At the DFT-PBEsol level, a (110)-oriented surface of fcc Cu (5.0-Å-thick slab) shows a mean distance to the closest neighbouring atom of 2.458 Å, a film thickness (nucleus to nucleus) of 3.605 Å and a minimum atomic pair distance r<sub>min</sub> of 2.458 Å.
According to DFT-PBEsol, the (110) surface of CoPtAuCu [Pmm2] (4.4 Å film) has a DOS within ~0.2 eV of E<sub>F</sub> of 1.080 states/eV per atom, a spin polarization near E<sub>F</sub> of -71.19 % and a maximum local spin moment of 2.041 μB.
According to PBE0@PBE, a nanosheet of MoO<sub>3</sub>-II (2-layer-thick film) has a theoretical smallest direct gap of 4.871 eV. Experiment gives MoO3 (orthorhombic alpha-MoO3, Pnma) a smallest direct gap of 3.2 eV (nanostructure, diffuse reflectance spectroscopy).
According to PET-OMat-S+D3(BJ) (machine-learned potential), a nanosheet of hexagonal Ga<sub>2</sub>TeSe [P6<sub>3</sub>mc] (1-layer) has a cleavage energy of 0.30 J/m².
At the PBE+D3 level, a free-standing 2D crystal of Sb2SSeTe [P21/m] (1 layer thick) shows a harmonic mean of the directional hole effective masses of 0.368 m0.
At the MACE-MPA-0+D3(BJ) (machine-learned potential) level, monoclinic InSe [C2/m] shows a formation enthalpy of -0.51 eV atom⁻¹. In the lab, InSe (R3m) shows a formation enthalpy of -118 kJ/mol (at 298 K).
According to PET-MAD-S 1.6 (machine-learned potential), tetragonal Cs<sub>2</sub>PbSnBr<sub>2</sub>Cl<sub>4</sub> [I4/mmm] has a max. Γ phonon freq. (computed cell) of 246.9 cm^-1.
At the DFT-r2SCAN level, a (010)-oriented surface of monoclinic Ga<sub>2</sub>AsP [Cm] (11.7-Å-thick slab) (remark: doubtful: it includes the strain energy of another functional's geometry) shows a surface energy σ of 0.72 J/m².